Simulation summary

| Formula | Space group | System | Functional | Remark | Computed VBM–CBM gap [eV] | lab value |
|---|---|---|---|---|---|---|
| rhombohedral ordered Ga<sub>0.5</sub>Al<sub>0.5</sub>BN<sub>2</sub> | R3m, No. 160 | pressurized to 10 GPa | HSE06 hybrid DFT | - | 3.96 | - |
| monoclinic PbTl<sub>2</sub>HgCl<sub>4</sub> | C2/m, No. 12 | biaxially strained by -2% in the (100) plane | QSGW | - | 3.55 | - |
| NbV3CN3 | P3m1 | - | r2SCAN meta-GGA | - | 0.00 | - |
| cubic TaW | Fd-3m, No. 227 | fixed WMo cell | HSE06 hybrid DFT | - | 0.00 | - |
| orthorhombic Hf<sub>2</sub>N<sub>2</sub>S | Immm, No. 71 | -2.4% [010] uniaxial strain | HLE17 | - | 2.44 | - |
| rhombohedral ordered InAs<sub>0.2</sub>Sb<sub>0.8</sub> | R3m, No. 160 | fixed Ga<sub>5</sub>AsSb<sub>4</sub> cell | HSEsol+SOC | doubtful: the gap is so narrow that the bands may be crossed or inverted | 0.08 | - |
| trigonal Ni<sub>2</sub>Pt<sub>7</sub> | P-31m, No. 162 | pressurized to 5 GPa | HSE06 hybrid DFT | - | 0.00 | - |
| rhombohedral Pb<sub>3</sub>HgS<sub>3</sub>Se | R3m, No. 160 | - | TASK | - | 1.01 | - |
| CsCl-type SrTe | Pm-3m, No. 221 | - | HSE06 hybrid DFT | - | 1.08 | SrTe (Fm-3m): smallest direct gap = 3.6 eV (optical spectroscopy) |
| monoclinic WHfS<sub>2</sub>Se<sub>2</sub> | C2/m, No. 12 | fixed HfTiS<sub>2</sub>Se<sub>2</sub> cell | HISS | - | 0.00 | - |
| orthorhombic InAsO<sub>4</sub> | Cmcm, No. 63 | - | PBE0 | - | 4.14 | - |
| half-Heusler BiNiSc | - | - | DFT-LDA | - | 0.19 | - |
| trigonal LaPb<sub>2</sub>S<sub>3</sub> | P-3m1, No. 164 | - | MS-PBEl | - | 0.00 | - |
| rhombohedral ZnPSe<sub>3</sub> | R-3, No. 148 | - | DD-RSH-CAM | - | 2.60 | - |
| monoclinic ordered MgSnP<sub>1.5</sub>As<sub>0.5</sub> | C2, No. 5 | biaxially strained by +2.25% in the (001) plane | PBEsol+D3(BJ) | - | 0.99 | - |
| rhombohedral Cu<sub>3</sub>K<sub>3</sub>P<sub>2</sub> | R-3m, No. 166 | - | r2SCAN+D4 | - | 1.42 | - |